At the MACE-MPA-0 (machine-learned potential) level, NiPtPd2Si4 in P-1 (2 + 2 superlattice) shows a shear modulus (Hill average) of 63.81 GPa and a Young's modulus (Hill average) of 168.8 GPa. At the MACE-MPA-0 (machine-learned potential) level, TiPdPtNiSi4 in Pm (1 + 1 superlattice) shows a shear modulus (Hill average) of 51.47 GPa, a Young's modulus (Hill average) of 138.2 GPa and a highest zone-centre vibration of the computed cell of 333.2 cm⁻¹. According to MACE-MPA-0+D3(BJ) (machine-learned potential), In₃GaTe₂SeS in P3m1, trigonal (SL with (m, n) = (1, 1)) has a shear modulus (Hill average) of 11.45 GPa, a Young's modulus (Hill average) of 29.78 GPa, an elastic constant C11 of 51.68 GPa, an elastic constant C12 of 17.66 GPa, an elastic constant C13 of 11.92 GPa and an elastic constant C33 of 40.10 GPa. At the EAM (force field) level, Fe₄CoNiPt₂ in Pmmm, orthorhombic (SL with (m, n) = (1, 1)) shows a shear modulus (Hill average) of 41.61 GPa and a Young's modulus (Hill average) of 115.3 GPa. As measured, GaSb (F-43m) has a shear modulus of 34.2 GPa (isotropic average of measured elastic constants), a Young's modulus of 88 GPa (zincblende, isotropic polycrystal average), a C11 of 88.39 GPa (single crystal, 298 K), a C12 of 40.23 GPa (cubic), a C44 of 43.3 GPa (zincblende, single crystal) and a Poisson's ratio of 0.248 (isotropic average of measured elastic constants). At the PET-OMat-S (machine-learned potential) level, zinc-blende GaSb in F-43m shows a shear modulus (Hill average) of 30.32 GPa, a Young's modulus (Hill average) of 74.48 GPa, an elastic constant C11 of 74.48 GPa, an elastic constant C12 of 31.29 GPa, an elastic constant C44 of 38.05 GPa and a Poisson's ratio (Hill average) of 0.228. At the PET-MAD-S 1.6 (machine-learned potential) level, ScTaAlAs in Pm, monoclinic shows a shear modulus (Hill average) of 62.55 GPa, a Young's modulus (Hill average) of 159.9 GPa and a highest zone-centre vibration of the computed cell of 386.8 cm⁻¹. At the MACE-MPA-0+D3(BJ) (machine-learned potential) level, AlGaP2 in P-4m2 (3 + 3 superlattice) shows a shear modulus (Hill average) of 41.81 GPa, a Young's modulus (Hill average) of 109.0 GPa, a Poisson's ratio (Hill average) of 0.303, a Vickers hardness (empirical estimate) of 6.313 GPa, a longitudinal speed of sound in a polycrystal of 6.738 km/s and a transverse speed of sound in a polycrystal of 3.580 km/s. At the MACE-MPA-0 (machine-learned potential) level, Mg2TlInH6 in P4/mmm (1 + 1 superlattice) shows a shear modulus (Hill average) of 22.23 GPa, a Young's modulus (Hill average) of 56.14 GPa, a Poisson's ratio (Hill average) of 0.263, a longitudinal speed of sound in a polycrystal of 3.752 km/s, a transverse speed of sound in a polycrystal of 2.129 km/s and an elastic Debye temperature of 302.4 K. At the MACE-MPA-0 (machine-learned potential) level, CsRbCa₂Y₂Te₆ in Amm2, orthorhombic (SL with (m, n) = (1, 1)) shows a shear modulus (Hill average) of 7.94 GPa, a Young's modulus (Hill average) of 20.40 GPa, a highest zone-centre vibration of the computed cell of 227.5 cm⁻¹, a Poisson's ratio (Hill average) of 0.285, a longitudinal speed of sound in a polycrystal of 2.501 km/s and a transverse speed of sound in a polycrystal of 1.371 km/s. At the PBEsol level, Na2Ag2TeSe in P4mm (1 + 1 superlattice) shows a shear modulus (Hill average) of 15.21 GPa, a Young's modulus (Hill average) of 40.05 GPa and a highest zone-centre vibration of the computed cell of 165.1 cm⁻¹. At the PET-OMat-S (machine-learned potential) level, Ag₂Cu₂NiPdSn₂ in Pm, monoclinic (SL with (m, n) = (1, 1)) shows a shear modulus (Hill average) of 25.88 GPa, a Young's modulus (Hill average) of 71.88 GPa, a highest zone-centre vibration of the computed cell of 189.1 cm⁻¹, a Poisson's ratio (Hill average) of 0.389, a longitudinal speed of sound in a polycrystal of 3.842 km/s and a transverse speed of sound in a polycrystal of 1.640 km/s. At the PET-MAD-S 1.6 (machine-learned potential) level, TaWMo4 in Cmme (2 + 2 superlattice) shows a shear modulus (Hill average) of 97.14 GPa, a Young's modulus (Hill average) of 247.9 GPa, a Poisson's ratio (Hill average) of 0.276, a longitudinal speed of sound in a polycrystal of 4.945 km/s, a transverse speed of sound in a polycrystal of 2.750 km/s and an elastic Debye temperature of 360.9 K. At the PET-OMat-S+D3(BJ) (machine-learned potential) level, NaAgIn₂Se₄ in Pc, monoclinic (SL with (m, n) = (2, 2)) shows a shear modulus (Hill average) of 8.18 GPa, a Young's modulus (Hill average) of 22.93 GPa, a Poisson's ratio (Hill average) of 0.402, a longitudinal speed of sound in a polycrystal of 3.202 km/s, a transverse speed of sound in a polycrystal of 1.297 km/s and an elastic Debye temperature of 142.5 K. At the PET-OMat-S (machine-learned potential) level, SrLaPd4Ge4 in P4/mmm (1 + 1 superlattice) shows a shear modulus (Hill average) of 30.23 GPa, a Young's modulus (Hill average) of 81.00 GPa, a Poisson's ratio (Hill average) of 0.340, a longitudinal speed of sound in a polycrystal of 4.003 km/s, a transverse speed of sound in a polycrystal of 1.972 km/s and an elastic Debye temperature of 242.3 K. At the SevenNet-0 (machine-learned potential) level, Ta₂VN₃ in P-6, hexagonal shows a shear modulus (Hill average) of 56.60 GPa, a Young's modulus (Hill average) of 158.7 GPa, an elastic constant C11 of 297.5 GPa, an elastic constant C12 of 235.2 GPa, an elastic constant C13 of 229.6 GPa and an elastic constant C33 of 523.9 GPa. At the PET-OMat-S (machine-learned potential) level, Pb2HfTiN4 in Cm (1 + 1 superlattice) shows a shear modulus (Hill average) of 33.81 GPa, a Young's modulus (Hill average) of 88.35 GPa, a highest zone-centre vibration of the computed cell of 781.0 cm⁻¹, a Poisson's ratio (Hill average) of 0.306, a longitudinal speed of sound in a polycrystal of 3.801 km/s and a transverse speed of sound in a polycrystal of 2.008 km/s.